DFT results

Within r2SCAN+rVV10, perovskite-type SrTiO3 in which calcium replaces 4 of the strontium atoms in 8 formula units (one quasi-random cell, (001) film at -3% biaxial strain, space group P42mc, pseudocubic axes a ≤ b) (remark: not checked against measurements; for one orientation of the dopants) is found to have a lattice constant a of 3.752 Å, a unit cell parameter b of 3.752 Å, a c-axis lattice constant of 4.091 Å and a V_cell/Z of 57.58 Å³. wurtzite Al0.67Sc0.33N with 16.7% B on the cation sublattice (film orientation (0001), +2% biaxial strain, Al24Sc16B8N48 simulation cell, one quasi-random structure) was studied in r2SCAN+rVV10 (remark: not checked against measurements), where its a equals 3.282 Å and its c-axis lattice parameter equals 4.749 Å. rutile TiO2 ((110) film strained 25% of the way to the lattice of WO2, space group Imma, the ideal rutile cell's axes a ≤ b) was studied in LDA (remark: not checked against measurements), where its lattice constant a equals 4.598 Å, its unit cell parameter b equals 4.598 Å, its c-axis lattice constant equals 2.878 Å, its V_cell/Z equals 30.43 Å³ and its maximum deviation of the cell angles from 90° equals 0.8 degrees. Within PBEsol, rock-salt MgO with 4 Ca for Mg in 16 formula units (one quasi-random cell, stress-free, space group P1, pseudocubic axes a ≤ b ≤ c) (remark: not checked against measurements) is found to have a lattice constant a of 4.361 Å, a unit cell parameter b of 4.361 Å, a c-axis lattice constant of 4.395 Å, a V_cell/Z of 20.89 Å³ and a maximum deviation of the cell angles from 90° of 0.2 degrees. Within LDA, Sr-Zr co-doped wurtzite GaN with 8.33% Sr and 8.33% Zr on the cation sites (fully relaxed Ga40Sr4Zr4N48 supercell, one special quasi-random structure) (remark: not checked against measurements) is found to have an a of 3.253 Å and a c-axis lattice parameter of 5.215 Å. C40 TaSi2 (P6222) was studied in PBEsol, where its lattice constant a equals 4.7594 Å and its c-axis lattice parameter equals 6.5553 Å. Experimentally, it has a = 4.773, c = 6.552 Å (CrSi2 type). Within HSE06, polar orthorhombic (Pca21) Hf0.5Zr0.5O2 with Si on 3.12% of the cation sites and uncompensated vacancies on 1.56% of the O sites (stress-free, one quasi-random Zr16Hf15SiO63 cell) (remark: not checked against measurements) is found to have an a of 5.265 Å, a b-axis lattice parameter of 5.037 Å and a c-axis lattice parameter of 5.078 Å. Within HSE06, polar orthorhombic (Pca21) HfO2 with Si on 6.25% of the cation sites and uncompensated vacancies on 3.12% of the O sites (stress-free, one quasi-random Hf30Si2O62 cell) (remark: not checked against measurements) is found to have an a of 5.252 Å, a b-axis lattice parameter of 4.994 Å and a c-axis lattice parameter of 5.004 Å. Tm-substituted polar orthorhombic ZrO2 with Tm on 12.5% of cation sites and 3.12% of the O sites vacant to compensate it (fully relaxed Zr28Tm4O62 supercell, one special quasi-random structure) was studied in r2SCAN+rVV10 (remark: not checked against measurements), where its a equals 5.253 Å, its b-axis lattice parameter equals 5.106 Å and its c-axis lattice parameter equals 5.129 Å. Sr-substituted polar orthorhombic HfO2 with Sr on 6.25% of cation sites and 3.12% of the O sites vacant to compensate it (film orientation (001), -2% biaxial strain, Hf30Sr2O62 simulation cell, one quasi-random structure) was studied in PBEsol (remark: not checked against measurements), where its a equals 5.149 Å, its b-axis lattice parameter equals 4.922 Å and its c-axis lattice parameter equals 5.163 Å. orthorhombic Pd3Pb2Te2 (Pmmn, orthorhombic) (lattice constants a < c < b) was studied in r2SCAN, where its lattice constant a equals 5.996 Å, its unit-cell parameter b equals 8.666 Å and its c-axis lattice parameter equals 6.601 Å. Experiment gives Pd3Pb2Te2 (Pmmn) a = 5.938, b = 8.599, c = 6.317 Å (diffraction, on the paper's own axes). Within r2SCAN+rVV10, cation-deficient wurtzite Ga0.75Sc0.25N with 4.17% of cation sites vacant to compensate O on 12.5% of anion sites (fully relaxed Ga34Sc12N42O6 supercell, one special quasi-random structure) (remark: not checked against measurements) is found to have an a of 3.281 Å and a c-axis lattice parameter of 5.162 Å. Within HSE06, Gd,Ge-codoped polar orthorhombic (Pca2_1) ZrO2 with Gd on 6.25% and Ge on 3.12% of the cation sites and compensating vacancies on 1.56% of the O sites (fully relaxed Zr29Gd2GeO63 supercell, one special quasi-random structure) (remark: not checked against measurements) is found to have an a of 5.275 Å, a b-axis lattice parameter of 5.082 Å and a c-axis lattice parameter of 5.111 Å. polar orthorhombic Hf0.25Zr0.75O2 (S.G. 29, Pca21), 1.56% O site vacancies, uncompensated (fully relaxed Zr24Hf8O63 supercell, one special quasi-random structure) was studied in r2SCAN (remark: not checked against measurements), where its a equals 5.274 Å, its b-axis lattice parameter equals 5.062 Å and its c-axis lattice parameter equals 5.080 Å. Within r2SCAN+rVV10, layered hexagonal (held flat) Al0.67Sc0.33N with La on 16.7% of the cation sites (clamped to the wurtzite phase's (0001) plane at -2% biaxial strain, one quasi-random Al24Sc16La8N48 cell) (remark: not checked against measurements) is found to have an a of 3.348 Å and a c-axis lattice parameter of 5.020 Å. Within PBEsol, beta-WB (Cmcm, orthorhombic) is found to have a lattice constant a of 3.153 Å, a unit-cell parameter b of 8.4454 Å and a c-axis lattice parameter of 3.0835 Å. In the lab, it shows a = 3.135, b = 8.454, c = 3.066 Å (on the paper's own axes). zinc blende GaN with Mg on 16.7% of the cation sites and Nb on 8.33% of the cation sites (stress-free, one quasi-random Ga36Mg8Nb4N48 cell) was studied in PBEsol (remark: not checked against measurements), where its a equals 4.563 Å. Sc-substituted polar orthorhombic HfO2 with Sc on 6.25% of cation sites and 1.56% of the O sites vacant to compensate it (film orientation (001), +3% biaxial strain, Hf30Sc2O63 simulation cell, one quasi-random structure) was studied in r2SCAN (remark: not checked against measurements), where its a equals 5.397 Å, its b-axis lattice parameter equals 5.181 Å and its c-axis lattice parameter equals 4.998 Å. Within PBEsol, polar orthorhombic HfO2 (No. 29) with Y on 6.25% of cation sites, filling adjacent cation planes perpendicular to the b axis one after another, and compensating vacancies on 1.56% of O sites (Hf30Y2O63 supercell, zero stress) is found to have an a of 5.243 Å, a b-axis lattice parameter of 5.033 Å and a c-axis lattice parameter of 5.067 Å. Within r2SCAN, polar orthorhombic (Pca21) HfO2 with La on 6.25% of the cation sites, Y on 6.25% of the cation sites and compensating vacancies on 3.12% of the O sites (stress-free, one quasi-random Hf28La2Y2O62 cell) (remark: not checked against measurements) is found to have an a of 5.257 Å, a b-axis lattice parameter of 5.098 Å and a c-axis lattice parameter of 5.143 Å. wurtzite GaN with Ca on 16.7% of the cation sites and Zr on 16.7% of the cation sites (stress-free, one quasi-random Ga32Ca8Zr8N48 cell) was studied in PBEsol (remark: not checked against measurements), where its a equals 3.356 Å and its c-axis lattice parameter equals 5.292 Å. Within r2SCAN, wurtzite GaN alloyed with Mg at 2.08% of the metal sites and O at 2.08% of the non-metal sites (fully relaxed Ga47MgN47O supercell, one special quasi-random structure) (remark: not checked against measurements) is found to have an a of 3.187 Å and a c-axis lattice parameter of 5.186 Å. wurtzite ZnO with 4.17% Ca on the cation sublattice (fully relaxed Zn46Ca2O48 supercell, one special quasi-random structure) was studied in r2SCAN+rVV10 (remark: not checked against measurements), where its a equals 3.247 Å and its c-axis lattice parameter equals 5.208 Å. Within LDA, BaZrO3 (perovskite) (pseudomorphic (110) layer, equibiaxial strain 0%, crystal symmetry C2/m, pseudocubic axis convention a ≤ b) (remark: not checked against measurements; its symmetry isn't settled) is found to have a lattice constant a of 4.135 Å, a unit cell parameter b of 4.161 Å, a c-axis lattice constant of 4.146 Å, a V_cell/Z of 71.33 Å³, a mean octahedron–anion–octahedron bond angle of 171.7 degrees and a maximum deviation of the cell angles from 90° of 0.1 degrees.